With GGA-PBEsol, we obtain for SrYZn (I4/mmm) (remark: without LO-TO splitting) a highest Γ-point phonon frequency of 158 cm-1.
Calculations on CrNi4 (#87) with WC yield a density of states within about 0.4 eV of the Fermi energy of 1.349 states/eV per atom.
Calculations on ZnAl2Se2S2 (#3) with GGA-PBEsol yield an effective mass of electrons of 0.28 m₀.
With r2SCAN+rVV10, we obtain for gamma''-NbNi3 (+1% axial strain in the [001] direction) a cell volume per atom of 12 Å³ per atom. When unstrained NbNi3 (I4/mmm) is measured, the volume is 12.14 Å³/atom (diffraction).
With r2SCAN meta-GGA, we obtain for Ni2TaAl3 (#65) (remark: without LO-TO splitting) a highest Γ-point phonon frequency of 403 cm-1.
With WC, we obtain for K2CdSiTe4 (I-42m) an E_form of -0.6 eV per atom.
Calculations on Ba2CN2Br2 (C2/m) (-0.5% biaxial strain in the (001) plane) with r2SCAN meta-GGA yield a distance from bromine to the furthest atom in its first coordination sphere of 4.023 Å and a (001) out-of-plane strain of 0.802 %.
Calculations on LaEr2In3 (P4/mmm) with GGA-PBEsol yield a magnetization M of 0.8 μ_B/atom.
With HISS, we obtain for Sr4Au4AsP3 (#44) a calculated E_gap of 0.8 eV.
With GGA-PBEsol, we obtain for SrCa2As2 (#164) an elastic stiffness c13 of 28.74 GPa, an elastic stiffness c33 of 44.17 GPa, an elastic stiffness c44 of 32.45 GPa, a VRH Poisson's ratio of 0.268, a longitudinal wave velocity of the polycrystalline aggregate of 4.387 km s⁻¹ and a polycrystalline transverse sound velocity of 2.469 km s⁻¹.
Calculations on NaIn2SbTe2 (#119) with PET-OMAD-S (machine-learned potential) yield a cell volume per atom of 37 Å³ per atom.
Calculations on K2PbSTe (#11) (applied [100]–[010] shear of +3.6%) with AM05 yield a calculated minimum direct energy gap of 1.409 eV.
With optB88-vdW, we obtain for MoVC (I-42d) (on the lattice of TiVC) a density of states within about 0.4 eV of the Fermi energy of 0.753 states/eV per atom.
With r2SCAN meta-GGA, we obtain for HfZrGe2As2 (#99) a room-temperature resistivity of 21 μΩ·cm.
With GGA-PBEsol, we obtain for Mg4ZnCdO6 (C2/m) a minimum optical phonon frequency ω_min at the Γ point (imaginary modes negative) of 112.2 cm-1, a relative permittivity ε_r (electronic contribution, averaged over directions) of 3.998 and a polarization-averaged long-wavelength refractive index of 2.000.
With r2SCAN meta-GGA, we obtain for Zn2SO (Pm) an effective mass of electrons of 0.19 m₀.
Calculations on Ca2SrO3 (#164) with mBEEF yield an effective mass of electrons of 0.59 m₀.
With HSE06 hybrid DFT, we obtain for Ag2B2S3Se (#5) an E_form of -0.3 eV per atom.
With DFT-LDA, we obtain for ZnHfS2O (Cc) an E_form of -1.9 eV per atom.
Calculations on Ba2RuCuN (P4/mmm) with MACE-MPA-0 (machine-learned potential) yield an elastic stiffness c44 of 7.32 GPa, a VRH Poisson's ratio of 0.321, a longitudinal wave velocity of the polycrystalline aggregate of 3.216 km s⁻¹, a polycrystalline transverse sound velocity of 1.653 km s⁻¹ and a Debye temperature Θ_D from the average sound velocity of 185.3 K.
With PET-OMAD-S (machine-learned potential), we obtain for W2NbIr (#40) a cell volume per atom of 16 Å³ per atom.
Calculations on CdBeZn2S4 (#156) with LC-ωPBE (remark: without LO-TO splitting) yield a highest Γ-point phonon frequency of 624 cm-1.
With TASK, we obtain for MgB2GeN4 (#121) (+2.4% axial strain in the [100] direction) a calculated minimum direct energy gap of 4.242 eV.
With GGA-PBEsol, we obtain for vanadium aluminum carbide (#160) (remark: without LO-TO splitting) a highest Γ-point phonon frequency of 726 cm-1.